When Ca4LaO(BO3)3 (Cm) is calculated with r²SCAN (remark: without LO-TO splitting), the highest Γ-point phonon frequency is 1345 cm⁻¹.
We ran HSE06 on BaV2O6 (C222) (remark: without LO-TO splitting) and found that its highest Γ-point phonon frequency is 1038 cm⁻¹.
We ran r2SCAN+U on La2MgTiO6 (P21/c) (remark: without LO-TO splitting) and found that its highest Γ-point phonon frequency is 710 cm⁻¹. Measurements on it find a highest zone-centre phonon of 722.2 cm⁻¹ (powder, Raman).
We ran HSE06 on 10H-CSi (P3m1) (remark: without LO-TO splitting) and found that its highest Γ-point phonon frequency is 980 cm⁻¹. Experimentally, CSi (3C (zinc blende), F-43m) has a highest zone-centre phonon of 797.5 cm⁻¹ (292 K, FTIR reflectance).
When β-Gd2Mo3O12 (P-421m) is calculated with r²SCAN (remark: without LO-TO splitting), the highest Γ-point phonon frequency is 991 cm⁻¹.
We ran r²SCAN on NdHfSbO6 (P312) (remark: without LO-TO splitting) and found that its highest Γ-point phonon frequency is 669 cm⁻¹.
When Mo2O11Ta2 (R-3m) is calculated with r2SCAN+D4 (remark: without LO-TO splitting), the highest Γ-point phonon frequency is 1060 cm⁻¹.
When MgNi4O8 (R-3m) is calculated with r2SCAN+U (remark: without LO-TO splitting), the highest Γ-point phonon frequency is 661 cm⁻¹.
We ran r²SCAN on O4PrV (I41/amd) (remark: without LO-TO splitting) and found that its highest Γ-point phonon frequency is 894 cm⁻¹. In the lab, it shows a highest zone-centre phonon of 869 cm⁻¹ (Raman).
We ran HSE06 on LaHfSbO6 (P312) (remark: without LO-TO splitting) and found that its highest Γ-point phonon frequency is 675 cm⁻¹.
We ran HSE06 on CeGeO4 (I41/amd) (remark: without LO-TO splitting) and found that its highest Γ-point phonon frequency is 847 cm⁻¹.
When ordered Hf0.5Zr0.5O2 (Cmmm) is calculated with r²SCAN (remark: without LO-TO splitting), the highest Γ-point phonon frequency is 790 cm⁻¹.
We ran HSE06 on BaO3Te (P21/m) (remark: without LO-TO splitting) and found that its highest Γ-point phonon frequency is 769 cm⁻¹. In experiments on it, the highest zone-centre phonon is 750 cm⁻¹ (infrared absorption).
When monoclinic Ga2Se3 is calculated with r²SCAN (remark: without LO-TO splitting), the highest Γ-point phonon frequency is 284 cm⁻¹.
We ran HSE06 on MgO3Zr (R3c) (remark: without LO-TO splitting) and found that its highest Γ-point phonon frequency is 752 cm⁻¹.
When Sr2Al2O5 (Ima2) is calculated with r²SCAN (remark: without LO-TO splitting), the highest Γ-point phonon frequency is 880 cm⁻¹.
We ran r²SCAN on Ga2O7Si2 (P21/c) (remark: without LO-TO splitting) and found that its highest Γ-point phonon frequency is 1196 cm⁻¹.
We ran r²SCAN on CaMo2O4 (I-4m2) (remark: without LO-TO splitting) and found that its highest Γ-point phonon frequency is 659 cm⁻¹.
We ran r²SCAN on Y2ZrO5 (Pnma) (remark: without LO-TO splitting) and found that its highest Γ-point phonon frequency is 660 cm⁻¹.
When Ba3O13V4 (C2/c) is calculated with r²SCAN (remark: without LO-TO splitting), the highest Γ-point phonon frequency is 968 cm⁻¹. In the lab, Ba3O13V4 (C2/c) shows a highest zone-centre phonon of 967 cm⁻¹ (powder, nanostructure, Raman).
When olivine-type CaGaO4Y (Pnma) is calculated with HSE06 (remark: without LO-TO splitting), the highest Γ-point phonon frequency is 694 cm⁻¹.
When BCa3O3Sb (P63/mmc) is calculated with r²SCAN (remark: without LO-TO splitting), the highest Γ-point phonon frequency is 1274 cm⁻¹.
When orthorhombic La2O5Ti is calculated with r²SCAN (remark: without LO-TO splitting), the highest Γ-point phonon frequency is 826 cm⁻¹.
We ran HSE06 on GaTiTaO6 (P42nm) (remark: without LO-TO splitting) and found that its highest Γ-point phonon frequency is 862 cm⁻¹.
When CaGa3LaO7 (P21) is calculated with r²SCAN (remark: without LO-TO splitting), the highest Γ-point phonon frequency is 786 cm⁻¹.
We ran HSE06 on λ-BLaO3 (remark: without LO-TO splitting) and found that its highest Γ-point phonon frequency is 1407 cm⁻¹.
When xenotime O4PY is calculated with HSE06 (remark: without LO-TO splitting), the highest Γ-point phonon frequency is 1074 cm⁻¹. In experiments on it, the highest zone-centre phonon is 1058 cm⁻¹ (Raman).
When Ba2O7Ta2 (Cmcm) is calculated with r²SCAN (remark: without LO-TO splitting), the highest Γ-point phonon frequency is 866 cm⁻¹.
When wolframite InO4Ta (P2/c) is calculated with HSE06 (remark: without LO-TO splitting), the highest Γ-point phonon frequency is 831 cm⁻¹. Experiment gives it a highest zone-centre phonon of 829 cm⁻¹ (powder, Raman scattering).
We ran r²SCAN on HfO6Ti2 (C2/m) (remark: without LO-TO splitting) and found that its highest Γ-point phonon frequency is 809 cm⁻¹.
We ran r²SCAN on SmCrO3 (Pnma) (remark: without LO-TO splitting) and found that its highest Γ-point phonon frequency is 712 cm⁻¹.
When HfO8Sr6 (Fm-3m) is calculated with r2SCAN0 (remark: without LO-TO splitting), the highest Γ-point phonon frequency is 604 cm⁻¹.